Q: What does PET-MAD-S 1.6 (machine-learned potential) give for calcite-type GaBO3 in R-3c (+2.4% biaxial strain in the (0001) plane)?
A: The volume is 9 Å³/atom.
In experiments on unstrained GaBO3 (R-3c), the volume is 8.53 Å³/atom (100 K, diffraction).

Task: estimate the SCAN result for wurtzite CdSe in P63mc.
Answer: volume 29 Å³/atom
In the lab, it shows a volume of 28.05 Å³/atom (diffraction).

Task: estimate the MACE-MPA-0 (machine-learned potential) result for CoFe in Pm-3m (under uniaxial strain of +1% in the [111] direction).
Answer: volume 12 Å³/atom
In experiments on unstrained CoFe (Pm-3m), the volume is 11.66 Å³/atom (diffraction).

Q: What does rev-vdW-DF2 give for Pb4SSe3 in Pmm2?
A: The volume is 28 Å³/atom.

Q: What does rigid-ion Morse (force field) give for tetragonal BaTiO3 in P4mm (-1.5% biaxial strain parallel to (100)) (remark: doubtful)?
A: The volume is 13 Å³/atom.
Measurements on unstrained BaTiO3 (P4mm) find a volume of 12.86 Å³/atom (diffraction).

Q: What does DFT-PBE give for WMo3N4 in P-3m1 (-1% biaxial strain in the (0001) plane)?
A: The volume is 10 Å³/atom.

Task: estimate the DFT (r2SCAN) result for Sn2Sb2Se5 in Cm (under uniaxial strain of -2% in the [100] direction).
Answer: volume 28 Å³/atom

Q: What does SevenNet-l3i5 (machine-learned potential) give for InGaS3 in R32?
A: The volume is 21 Å³/atom.

Task: estimate the DFT-PBE result for PbHgS2 in P-4m2.
Answer: volume 31 Å³/atom

Q: What does PET-OMat-S (machine-learned potential) give for Hf3SnO8 in Amm2 (under uniaxial strain of +1.5% in the [001] direction)?
A: The volume is 12 Å³/atom.

Q: What does optB88-vdW give for rock-salt NbC in Fm-3m (+2.4% biaxial strain in the (001) plane)?
A: The volume is 12 Å³/atom.
Measurements on unstrained NbC (Fm-3m) find a volume of 11.16 Å³/atom (diffraction).

Task: estimate the Stillinger-Weber (force field) result for Hg2SeTe in R3m.
Answer: volume 31 Å³/atom